Task: estimate the LAK result for GeSiO4 in P21 (remark: doubtful: it includes the strain energy of another functional's geometry).
Answer: formation energy from the elements -2.41 eV/atom

Q: What does PBE give for the point defect C_N (next to 3 Hf and 3 Ti) in Hf2Ti3N5 in R-3m, No. 166 (20% C doping)?
A: The lattice parameter a is 3.117 Å, the c-axis length is 37.83 Å, the ⟨d⟩ from the doped site to its 6 NNs is 2.200 Å and the relative change in mean atomic volume is 1.470 %.

Q: What does PBE give for the point defect Hf_Zr^{0} (site 2 of 2) in HfZr3O8 in Pmm2, No. 25 (24-atom supercell, referenced to the pure elements) (remark: doubtful: it includes the strain energy of another functional's geometry)?
A: The formation energy E_f is -0.29 eV.

Q: What does PET-OMAD-S (machine-learned potential) give for the point defect V_Ti^{0} in Zr2TiN3 in I4/mmm, No. 139 (30-atom supercell, referenced to the pure elements)?
A: The formation energy E_f is 2.83 eV.

Q: What does LDA give for ZrO2 in P42/nmc?
A: The computed largest gap near E_F is 3.946 eV and the computed energy of the lowest unoccupied state relative to the highest occupied state is 3.946 eV.
As measured, ZrO2 (P42/nmc) has a band gap of 5.8 eV (tetragonal).

Q: What does MACE-MPA-0 (machine-learned potential) give for TiNiSi2 in Pmn21, No. 31?
A: The V/N is 12.9 Å³/atom.

Task: estimate the PET-OMAD-S (machine-learned potential) result for the point defect V_Al^{0} (site 3 of 3) in TiTaAl6 in Cmmm, No. 65 (32-atom supercell, referenced to the pure elements).
Answer: formation energy E_f 2.00 eV

Task: estimate the PBE result for Ag in Fm-3m.
Answer: V/N 17.8 Å³/atom
Experimentally, Ag (Fm-3m) has a volume of 16.87 Å³/atom (diffraction).

Q: What does PET-MAD-S 1.6 (machine-learned potential) give for IrPtGeSi in Pm, No. 6?
A: The shear modulus (VRH average) is 79.06 GPa, the VRH Young's modulus is 203.8 GPa and the ν_H is 0.289.

Task: estimate the HSE06 result for Ga3Al2P5(11-20) surface in R3m, No. 160 (7.8 Å thick layer).
Answer: computed bandgap energy 2.06 eV

Q: What does MEAM (force field) give for bct C in I4/mmm?
A: The V/N is 6.0 Å³/atom.
Experimentally, C (Fd-3m) has a volume of 5.67 Å³/atom (293 K, diffraction).

Q: What does PBEsol give for alpha-MoB(110) surface (6.6 Å thick layer)?
A: The density of states N(E) averaged over approximately E_F ± 0.4 eV is 0.510 states/eV per atom.

Task: estimate the PBEsol result for bct Sn in I4/mmm.
Answer: density of states N(E) averaged over approximately E_F ± 0.4 eV 0.529 states/eV per atom

Q: What does PBEsol give for SrFe2O3 in Cmmm, No. 65?
A: The V/N is 12.7 Å³/atom.

Q: What does PET-OMAD-S (machine-learned potential) give for WP2(100) surface in C2/m, No. 12 (11.2 Å thick layer)?
A: The surface energy is 1.70 J/m2.

Task: estimate the PBE result for Pb2MoWO8 in I-4, No. 82.
Answer: electron effective mass 1.21 m0